K₂NbO₆Sb [Amm2, #38], N substituting for O (next to 2 Nb), 16.7% N doping
functional: PBEsol
remark: doubtful
largest spin moment on one atom: 0.520 μB

Al₁₆As₄N₁₁P [I4̄2m, #121]
functional: PBEsol
remark: doubtful
largest spin moment on one atom: 0.043 μB

B₂C₂Ce [P4/mbm, #127]
functional: LAK
largest spin moment on one atom: 0.947 μB
expt.: ordered moment = 1.5 μB (for Ce, 4.7 K, neutron powder diffraction)

La₂NiO₆Sn(010) [P2₁/c, #14], 8.7 Å slab
functional: PBE
largest spin moment on one atom: 1.530 μB